DFT results

HfTaGe (P4/nmm), (101) surface, 10.2 Å film by rev-vdW-DF2 => computed band-gap energy 0.00 eV
(100)-oriented MnRh2Sb surface (I4/mmm), thickness t = 6.1 Å by HSE06 hybrid DFT => computed band-gap energy 0.00 eV
(11-20)-oriented MgScAu2 surface (P63/mmc), thickness t = 11.3 Å by HSE06 hybrid DFT => computed band-gap energy 0.00 eV
Sr2CaAg6, (10-10) film, about 7 Å thick ({11-20} on the underlying hexagonal axes) by HSEsol => computed band-gap energy 0.00 eV
Sc2S3 (scandium(III) sulfide) (Fddd) by DFT-LDA => computed band-gap energy 0.87 eV; vs expt.: optical gap 2.53 eV (at an unstated temperature, by diffuse reflectance, on a powder)
Sc2Te, (100) surface slab, thickness ~8 Å, Hf replacing the outermost Sc atoms by DFT-LDA => computed band-gap energy 0.00 eV
ScZrSnC (P63mc) by r²SCAN+SOC => computed band-gap energy 0.00 eV
(010)-oriented Sc3P surface (Pnma), thickness t = 4.1 Å by HSE06 hybrid DFT => computed band-gap energy 0.00 eV